With r²SCAN+rVV10, we obtain for the (001) surface of Bi2Cu4Sb2O4S5 [I4/mmm] a work function Φ of 6.3 eV.
Calculations on the (221) surface of Nb2MoGe2 [P4/mbm] with r²SCAN yield a work function Φ of 4.4 eV.
Calculations on the (1 1 2) surface plane of tetragonal CuGe2Ni5 [I4/mmm, tetragonal] (without spin polarization) with r²SCAN yield a work function Φ of 4.8 eV.
Calculations on the (10-11) surface of CuSbTe [P-3m1] with r²SCAN yield a work function Φ of 4.9 eV.
With r²SCAN, we obtain for the (10-12) surface of Ni2ZrSi [P63/mmc] a work function Φ of 4.0 eV.
With r²SCAN, we obtain for the (0001) surface of La2Y3Ge3 [P63/mcm] a work function Φ of 2.2 eV.
With r²SCAN, we obtain for the (1 1 0) surface plane of cubic IrSe2 (iridium diselenide) [Pa-3, cubic] a work function Φ of 5.1 eV.
Calculations on the (1 0 0) surface plane of orthorhombic MgPtSi [Pnma, orthorhombic] (alternative termination) with r²SCAN yield a work function Φ of 3.4 eV.
Calculations on the (0001) surface plane of trigonal H2Hf5N6 [P-3m1, trigonal] with r²SCAN yield a work function Φ of 2.0 eV.
With r²SCAN, we obtain for the (0 0 1) surface plane of orthorhombic Mo2Tc2Ti3 [Cmcm, orthorhombic] a work function Φ of 4.6 eV.
With r²SCAN, we obtain for the (0001) surface plane of rhombohedral GeOs5Ti4 [R-3m, rhombohedral] a work function Φ of 4.6 eV.
Calculations on the (2 1 1) surface plane of cubic Hg4Rh [Im-3m, cubic] with r²SCAN+rVV10 yield a work function Φ of 4.2 eV.
Calculations on the (10-14) surface plane of rhombohedral HfN2Zr [R-3m, rhombohedral] with r²SCAN yield a work function Φ of 2.1 eV.
With r²SCAN+rVV10, we obtain for the (0 0 1) surface plane of orthorhombic CoGa4K [Pmma, orthorhombic] (without spin polarization) a work function Φ of 1.8 eV.
With r²SCAN, we obtain for the (001) surface of HfZrC2 [I41/amd] a work function Φ of 4.1 eV.
With r²SCAN, we obtain for the (0 1 0) surface plane of orthorhombic GaIrO4 [Cmmm, orthorhombic] a work function Φ of 6.7 eV.
Calculations on the (11-21) surface of CoTe3 [P-31m] (no spin) with r²SCAN+rVV10 yield a work function Φ of 5.0 eV.
With r²SCAN+rVV10, we obtain for the (1 1 0) surface plane of tetragonal In2Mg [I4/mmm, tetragonal] a work function Φ of 4.0 eV.
Calculations on the (110) surface of Zr5Pt2In4 [Pnma] with r²SCAN yield a work function Φ of 4.0 eV.
Calculations on the (20-21) surface plane of hexagonal Al6Co3ScSi2 [P6/mmm, hexagonal] with r²SCAN yield a work function Φ of 4.3 eV.
With r²SCAN, we obtain for the (10-10) surface plane of hexagonal La7Rh6 [P6_3/m, hexagonal] a work function Φ of 2.8 eV.
With r²SCAN, we obtain for the (0 0 1) surface plane of tetragonal AlPd2Te [P4/nmm, tetragonal] a work function Φ of 5.0 eV.
With r²SCAN, we obtain for the (1 3 0) surface plane of orthorhombic Hf4N6Y [Cmcm, orthorhombic] a work function Φ of 2.0 eV.
With r²SCAN, we obtain for the (10-10) surface plane of hexagonal Pt2RhSn3Sr3 [P-62m, hexagonal] a work function Φ of 2.5 eV.
Calculations on the (112) surface of Pt3Ga2Si4 [P4/mbm] with r²SCAN yield a work function Φ of 4.7 eV.
Calculations on the (1 1 3) surface plane of tetragonal GaRu2Sc4Zn [P4/mmm, tetragonal] with r²SCAN yield a work function Φ of 3.6 eV.
Calculations on the (1 1 0) surface plane of tetragonal Mg4O5Ti [I4/mmm, tetragonal] with r²SCAN yield a work function Φ of 2.1 eV.
Calculations on the (0 1 0) surface plane of orthorhombic Ag2Pt [Cmcm, orthorhombic] with r²SCAN+rVV10 yield a work function Φ of 4.8 eV.
Calculations on the (02-21) surface of Ti2TcFe [R-3m] with r²SCAN yield a work function Φ of 3.8 eV.
Calculations on the (1 1 2) surface plane of tetragonal Al2GaMg [P4/mmm, tetragonal] with r²SCAN yield a work function Φ of 4.1 eV.
Calculations on the (150) surface of CaAu [Cmcm] with r²SCAN yield a work function Φ of 3.0 eV.
With r²SCAN, we obtain for the (1 1 0) surface plane of CsCl-type nickel monoaluminide (without spin polarization) a work function Φ of 4.8 eV. As measured, it has a work function of 4.81 eV (CsCl structure (B2), (110) face, photoemission low-energy cutoff).